Simulation summary

Li2MgSiTe4 (space group I-42m, #121) by AM05 -> average electron effective mass 0.36 m0
Ba2GaNi4Zn3 (space group P-4m2, #115) by SevenNet-0 (machine-learned potential) -> lowest zone-center optical phonon frequency (negative if imaginary) 13.81 1/cm
Ge2H4O2SSe (space group Pc, #7), at 4 GPa by RS-DDH -> calculated band gap Eg 3.85 eV
TiRu2RhAl2 (space group P4mm) by GGA-PBEsol -> density of states within about 0.2 eV of the Fermi energy 0.340 states/eV per atom
CoRuSi2Ti2 (space group R3m, #160) by r²SCAN -> volume per atom 15.5 Å3/atom
γ-germanium(IV) nitride by r2SCAN50 -> energy at which optical absorption first reaches 10 per micrometre 7.230 eV, reflectance at 589 nm 13.40 %, RI at 589 nm 2.155, imaginary refractive index (589 nm) 0.000, RI at 193 nm 2.503, imaginary refractive index (193 nm) 0.003 [expt.: refractive index = 2.4 (Brillouin scattering combined with laser ultrasonics)]
InGa3Sb2As2 (space group P3m1) by r²SCAN -> volume per atom 27.3 Å3/atom
MnPd5Bi (space group P4/mmm), spins parallel by optB86b-vdW -> volume per atom 17.2 Å3/atom
CrMnPt6 (space group P4/mmm), -1% biaxial strain in the (110) plane by r²SCAN -> calculated band gap Eg 0.00 eV
S6Se2TiW3 (space group R-3m, #166) by GGA-PBEsol -> volume per atom 17.8 Å3/atom
Ti2W10Al3Cu (space group Fmm2), +3% biaxial strain in the (001) plane by GGA-PBEsol -> volume per atom 15.7 Å3/atom
BaLaNSe (space group Pca2_1, #29) by DFT-LDA (remark: doubtful: it includes the strain energy of another functional's geometry) -> E_f -1.68 eV atom⁻¹